Formula & Space group & System & Theory & Remark & Computed energy gap [eV] & experiment \\
\hline
La2Zn3Ag5 & C2 & - & r2SCAN & - & 0.00 & - \\
HgZnS₂ & Pmc2₁ & - & GW (G0W0 from PBE) & - & 1.34 & - \\
KHfO₃(001) surface & C2/c & 8.3 Å thick & r2SCAN & - & 3.52 & - \\
Mg₈La & - & slab model of the (110) surface, approximately 14 Å thick, {100} in cubic notation, with indium replacing the outermost magnesium & HSE03+SOC & - & 0.00 & - \\
LaAu2ZnAl2 & P-3m1 & (11-20) surface, 8.8 Å film & PBEsol & - & 0.00 & - \\
NbW₆Mo₅(001) surface & Immm & 6.7 Å thick & HSE06 & - & 0.00 & - \\
Rh₂AsSb(001) surface & P2₁/c & 8.7 Å thick & r2SCAN+SOC & - & 0.00 & - \\
Cs2GeCl5Br & I4mm & (100) surface, 7.3 Å film & HISS & - & 4.06 & - \\
SrHgO₂ & - & slab model of the (112̄0) surface, approximately 12 Å thick, with Zn on the outermost Hg sites & HSE06 & - & 3.76 & - \\
Pt₂Pd₃Cu & P4/mmm & - & HISS & - & 0.00 & - \\
NaRhSe2 & R-3m & - & HSE06 & - & 1.63 & - \\
GaNbO4 & P2/c & (010) surface, 5.6 Å film & r2SCAN & doubtful: the cells may differ in a second way, such as a distortion that only some of them made, so their differences needn't come from the stated change & 4.11 & - \\
arsenopyrite-type FeAsSe & - & - & HSE06 & - & 1.11 & band gap = 0.6 eV (Arrhenius slope of resistivity) \\
ScMoO₄F(110) surface & C2/m & 10.5 Å thick & HSE06 & - & 5.27 & - \\
RhPt₃(100) surface & I4/mmm & 5.8 Å thick & PBEsol & - & 0.00 & - \\
HfZrTaTe₆ & Cm & - & rMGGAC & - & 0.00 & - \\
Zr2N2O & C2/m & (110) surface, 11.7 Å film & LDA & - & 1.61 & - \\
TlAsSe3 & P21 & - & HISS & - & 1.48 & - \\
In3Se4 & R-3m & - & r2SCAN+D3(BJ)-ATM+SOC & - & 0.00 & In3Se4 (phase not stated): optical gap = 0.55 eV (approximate, self-doped n-type) \\
CaLa₄Te₅ & I4/mmm & - & HISS & - & 0.00 & - \\
Li₈Pb₃(110) surface & C2/m & 12.1 Å thick & PBEsol & - & 0.00 & - \\
TiPt4 & Imma & (100) surface, 7.9 Å film & HSE06 & - & 0.00 & - \\
LaY4P5 & Immm & (100) surface, 8.0 Å film & PBEsol & - & 0.00 & - \\
SrCuRhSb₂(100) surface & P4/nmm & 9.1 Å thick & WC & - & 0.00 & - \\
Hf₂TaGe₆ & C222 & - & HSE06 & - & 0.00 & - \\
La₄Sn₃PbO₄ & I4mm & - & HISS & - & 0.00 & - \\
Mg₂PdGa₃(101̄0) surface & P6₃/mmc & 9.0 Å thick & r2SCAN+D3(BJ) & - & 0.00 & - \\
Al₄InGaP₄As₂ & Cm & - & LDA & - & 1.39 & - \\
InGa₃N₂As₂(010) surface & Cm & 9.0 Å thick & HSE06 & - & 0.40 & - \\
TaNb₂W₈(001) surface & C2/m & 13.7 Å thick & HSEsol & - & 0.00 & - \\
CaPt₃Ga₂ & P6/mmm & - & MS-PBEl & - & 0.00 & - \\
IrPt(001) surface & I4₁/amd & 3.9 Å thick & r2SCAN & - & 0.00 & - \\